Computed values

Y6P2NS3 (C2/m, #12) by DFT (r2SCAN) → ε1 at 633 nm 0.11, imaginary permittivity ε″ at 633 nm 1.8
NaCoZr2F11 (C2/m, #12) by r²SCAN+U → crystallographic density Dx 3.68 g/cc
CaY2Pd3Al3 (Amm2, #38) by DFT (r2SCAN) → elastic stiffness constant C44 32.5 GPa, elastic stiffness constant C55 41.0 GPa, elastic stiffness constant C66 52.2 GPa
Fr2Np(AsO4)2 (I4_1/amd, #141) by r²SCAN+U → atomic volume 19.1 Å^3/atom
Ba2Ir2In3Sn (Cm, #8), 193Ir Mössbauer spectroscopy by DFT (r2SCAN) → ⟨δ⟩ relative to Ir metal 0.17 mm/s
HfZrAuN (Cmcm, #63) by DFT (r2SCAN) → Fermi-level DOS including spin-orbit effects 0.25 per eV per atom
C10H24Ga2I6P2 (P-1, #2) by hybrid DFT (HSE06) → computed smallest direct band-gap energy Eg,dir 4.34 eV, computed E_gap with SO coupling 4.06 eV, computed minimum direct band gap with spin-orbit coupling 4.06 eV
La2Ag6Ga3 (P-62m, #189) by DFT (r2SCAN) → density of states at the Fermi energy 0.41 per eV per atom
SrFe2(SO3)4 (P2/m) by r²SCAN+U → mean Bader atomic volume of strontium 17.7 Å^3, mean Bader atomic volume of iron 7.6 Å^3, mean Bader atomic volume of sulfur 12.2 Å^3, mean Bader atomic volume of oxygen 14.8 Å^3
RbPbCuF6 (Imma, #74) by DFT (r2SCAN) → nearest-neighbour Cu–F distance 1.88 Å, nearest-neighbour Pb–F distance 2.39 Å, nearest-neighbour Rb–F distance 2.82 Å
Cs2Fe2P3O8F7 (Aea2, #41) by r²SCAN+U shifted to the HSE06 gap → RI (long-wavelength limit) 1.56, ε_inf 2.43, n at 589 nm 1.58, long-wavelength refractive-index anisotropy 0.029, Δn(589 nm) 0.036, Abbe number 37
BaIr2In9 (P6/mmm) by DFT (r2SCAN) → nearest-neighbour Ir–In distance 2.57 Å, nearest-neighbour Ba–In distance 3.87 Å
Pt5Cu6Ag (Cmmm, #65) by DFT (r2SCAN) → density of states at the Fermi energy 0.49 per eV per atom
YFe2Si2 (I4/mmm, #139) by DFT (r2SCAN) → imaginary part of the dielectric constant due to interband transitions at 3 eV 12, imaginary part of the dielectric constant due to interband transitions at 5 eV 7.5
ordered Ba0.25Sr0.375Ca0.375 (Pmmm, #47) by DFT (r2SCAN) → number of electrons in occupied 5p states per Ba atom 6.0, band center ε_5p − EF of occupied Ba states -14.54 eV
Ba2Au4ZnGa3 (P-4m2, #115) by DFT (r2SCAN) → plasma frequency 4.26 eV, r.m.s. Fermi speed 5.21 ×10⁵ m/s, resistivity–mean free path product (ρλ) 15.7 ×10⁻¹⁶ Ω m², minimum plasma frequency 4.12 eV, maximum plasma frequency 4.33 eV, ρλ product along the best axis 14.1 ×10⁻¹⁶ Ω m²
SrPd4SbP2 (P4/mmm, #123) by DFT (r2SCAN) → imaginary part of the dielectric constant due to interband transitions at 3 eV 8.8, imaginary part of the dielectric constant due to interband transitions at 5 eV 6.1
C8H12F6N4O6S2Zn (P-1, #2) by r²SCAN+rVV10 → elastic stiffness constant C24 1.3 GPa, elastic stiffness constant C25 -1.8 GPa, elastic stiffness constant C26 -1.9 GPa, elastic stiffness constant C34 -2.3 GPa, elastic stiffness constant C35 -1.8 GPa, elastic stiffness constant C36 0.5 GPa
Ca2CuIn6Sn2 (P4/mmm, #123) by DFT (r2SCAN) → nearest-neighbour Cu–In distance 2.76 Å, NN In–In separation 3.02 Å, nearest-neighbour Ca–Sn distance 3.27 Å
Y2Ru2Zn (Immm, #71) by DFT (r2SCAN) → absorption cross section per unit volume of a small sphere in water from 400 to 700 nm 14 μm²/μm³, absorption cross section per unit volume of a small sphere in water from 700 to 1350 nm 5.1 μm²/μm³
Hf4CoNiP2 (Pm, #6) by DFT (r2SCAN) → number of electrons in occupied 5d states per Hf atom 3.1, band center ε_5d − EF of occupied Hf states -2.42 eV, number of electrons in occupied 3d states per Co atom 7.9, band center ε_3d − EF of occupied Co states -1.99 eV, number of electrons in occupied 3d states per Ni atom 8.8, band center ε_3d − EF of occupied Ni states -2.47 eV
AgSnSbSe3 (P21/m) by r²SCAN+rVV10 → valence-band separation Ev1 − Ev2 0.40 eV
Sc4Ni2PtAu (R-3m, #166) by DFT (r2SCAN) → mean Bader charge on scandium atoms 1.59 e, mean Bader charge on nickel atoms -1.13 e, mean Bader charge on platinum atoms -2.20 e, mean Bader charge on gold atoms -1.90 e
LiAuI6 (P-1) by r²SCAN+rVV10 → hole mass mh at 11 degrees from [01−1] 0.60 mₑ, effective hole mass at 24 degrees from the direction perpendicular to the a–c plane 2.4 mₑ, hole effective mass at 6 degrees from the crystallographic a direction 4.6 mₑ
Sc4NiPd3 (P4/mmm, #123) by DFT (r2SCAN) → electric field gradient Vzz at Ni 0.66 ×10²¹ V/m², (Vxx − Vyy)/Vzz at the Ni site 0.00, Ni quadrupolar coupling magnitude 2.60 MHz, highest ν_NQR(Ni) 1.30 MHz
Fe2NiPt (Pmmm, #47) by DFT (r2SCAN) → Fe 3d contribution to N(EF) in states per eV per Fe atom 0.71, Ni 3d contribution to N(EF) in states per eV per Ni atom 0.39, Pt 5d contribution to N(EF) in states per eV per Pt atom 0.19
LaNiGa3 (I-4m2, #119) by DFT (r2SCAN) → mean Bader charge on lanthanum atoms 1.47 e, mean Bader charge on nickel atoms -0.50 e, mean Bader charge on gallium atoms -0.32 e
EuNi2Sb2 (I4/mmm) by DFT (r2SCAN) → crystallographic density Dx 8.30 g/cc
Ca6PtTe2 (P-62m, #189) by r²SCAN+rVV10 → magnetic moment 0.00 μ_B/atom
Na3GdI6 (C2, #5) by hybrid DFT (HSE06) → computed smallest direct band-gap energy Eg,dir 4.09 eV, computed E_gap with SO coupling 3.52 eV
Sc3Mg3PdGe2 (P-62m, #189) by DFT (r2SCAN) → mean Bader atomic volume of scandium 12.9 Å^3, mean Bader atomic volume of magnesium 6.5 Å^3, mean Bader atomic volume of palladium 43.5 Å^3, mean Bader atomic volume of germanium 35.6 Å^3
C2H10AlB5N2O10 (Pc, #7) by r²SCAN+rVV10 → atomic volume 9.1 Å^3/atom [experiment: volume 9.34 Å³/atom (293 K, diffraction)]